How well do first-principles methods describe C6H16Cu2F4N2O6P2 (P21/c)?

Volume: calculated: r²SCAN+rVV10 9.09 Å³/atom | measured: 9.35 Å³/atom (120 K, diffraction)